First-principles data

Compound & Space group & Case & Method & Remark & Average volume per atom [Å³/atom] & experiment \\
\hline
CoRuV₆ & Pm3̄, no. 200 & under uniaxial strain of +0.5% in the [001] direction & PET-OMat-S (machine-learned potential) & - & 13.1 & - \\
calcium ferrite-type Al₂CaO₄ & Pnma, no. 62 & - & rigid-ion Morse (force field) & - & 9.4 & Al2CaO4 (P21/c): volume = 12.73 Å³/atom (diffraction) \\
Nb8Al & I4/mmm & - & GGA-PBEsol & - & 17.3 & - \\
RuTa₃ & P4/mmm, no. 123 & - & optPBE-vdW & - & 17.2 & - \\
FeCo & Pnma, no. 62 & - & r²SCAN & - & 11.5 & FeCo (Pm-3m): volume = 11.66 Å³/atom (diffraction) \\
ordered BaZr₀.₇₅Ti₀.₂₅O₃ & P4/mmm, no. 123 & P = 4 GPa & PET-MAD-S 1.6 (machine-learned potential) & - & 14.0 & - \\
Ti3NbAl8 & Cm & - & MACE-MPA-0 (machine-learned potential) & - & 15.8 & - \\
AmOCl & P4/nmm, no. 129 & under uniaxial strain of +0.75% in the [110] direction & GGA-PBEsol & - & 17.4 & unstrained AmOCl (P4/nmm): volume = 18.08 Å³/atom (diffraction) \\
Al₂In₂ScSb₅ & R3m, no. 160 & - & PET-OMAD-S (machine-learned potential) & - & 32.3 & - \\
HfBaAs₂ & P6₃/mmc, no. 194 & - & vdW-DF2 & - & 28.8 & - \\
Cu₄Ni₃Co & Cmm2, no. 35 & - & HSE & doubtful: the cell isn't fully relaxed & 11.9 & - \\
Na2HfTaO6 & P4/mmm & - & MACE-MPA-0 (machine-learned potential) & - & 13.4 & - \\
PtCoRhTa & Pmmm, no. 47 & under uniaxial strain of -1% in the [001] direction & r²SCAN & - & 14.1 & - \\
BaBF₅ & Pmn2₁, no. 31 & - & r²SCAN & - & 13.5 & - \\
WS₂ & P6̄m2, no. 187 & - & LDA+SOC & - & 19.2 & WS2 (R3m): volume = 17.74 Å³/atom (diffraction) \\
IrNiZr₄Ge₂Si₂ & Cm, no. 8 & - & PET-OMat-S (machine-learned potential) & - & 17.0 & - \\
ordered In₀.₆Al₀.₂Ga₀.₂P₀.₂As₀.₈ & C2, no. 5 & (100) in-plane biaxial strain of -1.5% & r²SCAN & - & 25.1 & - \\
Pt₃Ti₃Ge₂Si & Imm2, no. 44 & (001) in-plane biaxial strain of +1.6% & r²SCAN & - & 17.5 & - \\
ZnLi₂Si & F4̄3m, no. 216 & - & vdW-DF-cx & - & 13.8 & ZnLi2Si (P-3m1): volume = 16.06 Å³/atom (diffraction) \\
Cs2AuBi & Cmcm & - & r²SCAN & - & 44.7 & - \\
RhIrBaP₂ & I4̄m2, no. 119 & - & r²SCAN & - & 19.9 & - \\
VCsCl₃ & P6₃/mmc, no. 194 & (0001) in-plane biaxial strain of +1% & PET-OMat-S (machine-learned potential) & - & 30.3 & unstrained VCsCl3 (P63/mmc): volume = 26.79 Å³/atom (diffraction) \\
SnGe3Si10 & R3m & +1% biaxial strain in the (0001) plane & PET-OMat-S (machine-learned potential) & - & 22.3 & - \\
TiNi2Pt & P4/mmm & +3% biaxial strain in the (001) plane & EAM (force field) & doubtful: it relaxed to a cell whose proportions differ from the given one's by over 8% & 13.3 & - \\